Simulation summary

| Compound | Space group | Theory | Result | experiment |
|---|---|---|---|---|
| TaWGa6 | C2/m | SevenNet-l3i5 (machine-learned potential) | E_form -0.04 eV/atom | - |
| alpha-Si3N4 | P31c | PBE | volume per atom 10.7 Å3/atom | volume = 10.49 Å³/atom (diffraction) |